Calculated properties

MgZnAl4O8 in Cm by PBE -> unit cell dimension a 17.11 angstrom, cell length b 3.094 angstrom, lattice parameter c 5.344 angstrom
AgAl6 in R-3 by PBEsol -> unit cell dimension a 7.548 angstrom, lattice parameter c 6.950 angstrom, calculated density 3.919 g/cm³, mean distance to the closest neighbouring atom 2.824 angstrom, minimum atomic pair distance r_min 2.820 angstrom
Ni2Si2Y in I4/mmm, #139 by PBEsol -> unit cell dimension a 3.925 angstrom, lattice parameter c 9.450 angstrom, calculated density 5.987 g/cm³, mean distance to the closest neighbouring atom 2.428 angstrom, minimum atomic pair distance r_min 2.279 angstrom [measured: a = 3.959, c = 9.55 Å (diffraction)]
Ge4Sn in Imm2, #44 by PBEsol -> unit cell dimension a 4.141 angstrom, cell length b 20.68 angstrom, lattice parameter c 5.863 angstrom
Cu4NaS4 in P-3m1, #164 by PBE -> unit cell dimension a 3.834 angstrom, lattice parameter c 12.23 angstrom, calculated density 4.322 g/cm³, mean distance to the closest neighbouring atom 2.312 angstrom, avg. distance from S to its 4 NNs 2.273 angstrom [measured: a = 3.83, c = 12.07 Å]
wurtzite AsGa, scandium-on-gallium substitution, 1/24 substitution by PBEsol -> unit cell dimension a 4.003 angstrom, lattice parameter c 6.590 angstrom, ⟨d⟩ from the doped site to its 4 NNs 2.583 angstrom, atomic volume change ΔΩ/Ω0 1.073 %
Ti in Fm-3m, #225 by r²SCAN -> unit cell dimension a 4.116 angstrom [measured: Ti (fcc, Fm-3m): a = 4.116 Å (film, nanostructure, nanocrystalline, ECR plasma sputtered on NaCl, X-ray and electron diffraction)]
AlInMn in Fmmm, #69 by PBEsol -> unit cell dimension a 5.531 angstrom, cell length b 8.414 angstrom, lattice parameter c 9.145 angstrom